At the DFT (r2SCAN) level, Al1 In1 O3 (space group R3c, no. 161) (-1.5% equibiaxial strain in (0001)) shows a volume of 10.0 Å³ per atom.
According to PET-OMat-S (machine-learned potential), Al1 Fe2 Ti1 (space group P4/mmm, no. 123) has a volume of 12.4 Å³ per atom.
At the PET-OMAD-S (machine-learned potential) level, Al2 Ta3 Zr1 (space group Fmm2, no. 42) shows a volume of 17.6 Å³ per atom.
According to DFT-PBEsol, Hg4AgCuAl2 (space group R-3m) has a volume of 18.7 Å³ per atom.
At the DFT (LDA) level, C12H12S4 (space group P21/c) (at 2 GPa) shows a volume of 8.5 Å³ per atom. As measured, C12H12S4 (P21/c) at ambient pressure has a volume of 10.66 Å³/atom (296 K, diffraction).
According to DFT-PBEsol, C3 O1 Sn4 (space group Cmmm, no. 65) has a volume of 13.8 Å³ per atom.
According to DFT-PBEsol, Co3AgPd2Sb6 (space group R-3) has a volume of 18.5 Å³ per atom.
At the PET-OMat-S (machine-learned potential) level, Au1 Li2 (space group Immm, no. 71) shows a volume of 15.4 Å³ per atom.
According to DFT (r2SCAN), Hf1 Ir1 Sn1 (space group F-43m, no. 216) has a volume of 21.1 Å³ per atom.
According to rVV10, Br4 Cd2 I4 Pb1 Sn1 (space group P-1, no. 2) has a volume of 35.9 Å³ per atom.
At the TM level, Sn5S2SeTe2 (space group R-3m) (at 4 GPa) shows a volume of 25.2 Å³ per atom.
According to DFT (LDA), As1 Ga5 Sb4 (space group I-4, no. 82) has a volume of 26.9 Å³ per atom.
According to DFT (r2SCAN), Cs2 La2 S1 Se3 (space group P3m1, no. 156) has a volume of 35.5 Å³ per atom.
At the DFT-PBEsol level, IrGa2Al6 (space group P-62m) shows a volume of 16.4 Å³ per atom.
At the HSEsol level, C1 Si8 Sn1 (space group R3m, no. 160) (-2.4% [11-20] uniaxial strain) shows a volume of 18.8 Å³ per atom.
At the DFT (LDA) level, Mn8 O1 (space group Fm-3m, no. 225) (remark: doubtful: the cell isn't fully relaxed) shows a volume of 9.7 Å³ per atom.
According to DFT (r2SCAN), CaNi5Se6 (space group C2/m) has a volume of 17.2 Å³ per atom.
According to r²SCAN+D3(BJ), Ga1 In2 S1 Te2 (space group P4mm, no. 99) (external pressure of 2 GPa) has a volume of 26.9 Å³ per atom.
According to hybrid DFT (HSE06), Be1 Cd1 Hg1 S4 Zn1 (space group Cm, no. 8) has a volume of 20.9 Å³ per atom.
According to DFT (r2SCAN), Cr1 Mn3 Ni2 (space group Amm2, no. 38) (+2.4% equibiaxial strain in (001)) has a volume of 10.8 Å³ per atom.
According to hybrid DFT (HSE06), chalcopyrite AgAlS2 (-1% equibiaxial strain in (100)) has a volume of 21.2 Å³ per atom. Experimentally, unstrained AgAlS2 (I-42d) has a volume of 20.80 Å³/atom (diffraction).
According to SevenNet-0 (machine-learned potential), Al2 P1 Sb1 (space group Fdd2, no. 43) (I-42d ordered phase) has a volume of 24.8 Å³ per atom.
According to DFT (LDA), L11 PtCu (space group R-3m, no. 166) has a volume of 13.0 Å³ per atom.
According to DFT (r2SCAN), CaVF5 (space group Immm) (remark: not the ground state) has a volume of 14.9 Å³ per atom.
According to r²SCAN+SOC, Na3InCl6 (space group R3) has a volume of 24.9 Å³ per atom.
According to DFT-PBEsol, Ta3CoPd2Ge3 (space group Amm2) has a volume of 14.9 Å³ per atom.
According to DFT (r2SCAN), Co1 Nb1 Sb3 Ta1 (space group I212121, no. 24) has a volume of 19.8 Å³ per atom.
At the hybrid DFT (HSE06) level, Hf1 O6 V3 (space group R-3, no. 148) (-2.4% equibiaxial strain in (0001)) shows a volume of 11.4 Å³ per atom.
At the DFT (r2SCAN) level, C5 Si2 Ti1 V2 (space group P3m1, no. 156) (-0.5% equibiaxial strain in (0001)) shows a volume of 11.3 Å³ per atom.
At the TM level, Al1 Cu1 Ru1 Zr1 (space group F-43m, no. 216) shows a volume of 15.1 Å³ per atom.
According to r²SCAN+rVV10, Ni5 Pd1 Si3 (space group Amm2, no. 38) has a volume of 11.3 Å³ per atom.
According to DFT (r2SCAN), high-pressure cubic PdF2 has a volume of 12.3 Å³ per atom. In the lab, PdF2 (P42/mnm) shows a volume of 13.87 Å³/atom (diffraction).